Simulation summary

Ag2CuAl (space group P4/mmm)
functional: EAM (force field)
remark: doubtful: it relaxed to a cell whose proportions differ from the given one's by over 8%
volume per atom: 16 Å^3/atom

RbKAu2SeS (space group Amm2)
functional: GGA-PBEsol
volume per atom: 29 Å^3/atom

CrB-type YGe, -1.6% biaxial strain in the (001) plane
functional: r²SCAN
volume per atom: 22 Å^3/atom

Ga2Al2P3Sb (space group Amm2)
functional: PET-MAD-S 1.6 (machine-learned potential)
volume per atom: 22 Å^3/atom

AgAl6 (space group C2/m)
functional: r²SCAN+SOC
volume per atom: 16 Å^3/atom

Ca2PtGaO6 (space group R-3)
functional: HSE
volume per atom: 11 Å^3/atom

Sb2Se3 (space group P-3m1)
functional: HSE06+D3
volume per atom: 28 Å^3/atom
experimental value: Sb2Se3 (Pnma): volume = 27.09 Å³/atom (diffraction)

Sc2Te (space group P6_3/mmc)
functional: r²SCAN+rVV10
volume per atom: 26 Å^3/atom

NaBe4P3 (space group R-3m)
functional: PET-OMat-S (machine-learned potential)
volume per atom: 14 Å^3/atom

Mo2IrZn (space group P4/mmm)
functional: BEEF-vdW
volume per atom: 15 Å^3/atom

Na2MnSnS4 (space group I-4)
functional: r²SCAN
volume per atom: 25 Å^3/atom

HgO (space group P3_221), +3% biaxial strain in the (11-20) plane
functional: BLYP+D3
volume per atom: 17 Å^3/atom
experimental value: unstrained HgO (Imm2): volume = 16.13 Å³/atom (diffraction)

Cd2SnO4 (space group C2/m)
functional: r²SCAN+D3(BJ)-ATM
volume per atom: 13 Å^3/atom
experimental value: Cd2SnO4 (Pbam): volume = 12.51 Å³/atom (diffraction)

InGa3PAs3 (space group Pmm2)
functional: GGA-PBEsol
volume per atom: 23 Å^3/atom

P2Se (space group P21/m)
functional: DFT-LDA
volume per atom: 20 Å^3/atom

TiW2MoS2Se6 (space group Pmm2)
functional: GFN1-xTB (tight binding)
remark: doubtful: it relaxed to a cell whose proportions differ from the given one's by over 8%
volume per atom: 18 Å^3/atom

ordered In0.6Al0.4P (space group I-4m2)
functional: GFN1-xTB (tight binding)
volume per atom: 24 Å^3/atom

V10CrMo (space group C2/m)
functional: MACE-MPA-0 (machine-learned potential)
volume per atom: 13 Å^3/atom

BaYAu2 (space group P4/mmm)
functional: GGA-PBEsol
volume per atom: 26 Å^3/atom

ordered Mg0.5Zn0.5Te (space group P3m1)
functional: GGA-PBEsol
volume per atom: 31 Å^3/atom

BaSr2NiO4 (space group C2/c)
functional: HSE
volume per atom: 17 Å^3/atom

Pb2AlTaO6 (space group R-3)
functional: rMS-RPBEl
volume per atom: 12 Å^3/atom

TiWMo2Si8 (space group P4/mmm)
functional: rev-vdW-DF2
volume per atom: 14 Å^3/atom

AuPt (space group Pmmn)
functional: AM05
volume per atom: 16 Å^3/atom

TeO2 (space group Fdd2)
functional: HSE
volume per atom: 16 Å^3/atom
experimental value: TeO2 (P41212): volume = 14.70 Å³/atom (diffraction)

ScInSb2Se6 (space group Pm)
functional: r²SCAN+D3(BJ)
volume per atom: 26 Å^3/atom

BaCaPt2O6 (space group Amm2)
functional: MACE-MPA-0 (machine-learned potential)
volume per atom: 13 Å^3/atom

SrAg2GaGe (space group I4mm)
functional: DFT-LDA
volume per atom: 20 Å^3/atom

chalcopyrite ZnSnP2 (space group I-42d), at 3 GPa
functional: PET-OMat-S (machine-learned potential)
volume per atom: 22 Å^3/atom

RuNO2F6 (space group Cmmm), at 6 GPa
functional: rVV10
volume per atom: 11 Å^3/atom

MgSiO3 post-perovskite, +2% uniaxial strain along [010]
functional: PET-OMat-S (machine-learned potential)
volume per atom: 9 Å^3/atom
experimental value: unstrained MgSiO3 (Pbca): volume = 10.39 Å³/atom (diffraction)

Ag2Ge4Sb5As (space group Cm)
functional: GGA-PBEsol
volume per atom: 28 Å^3/atom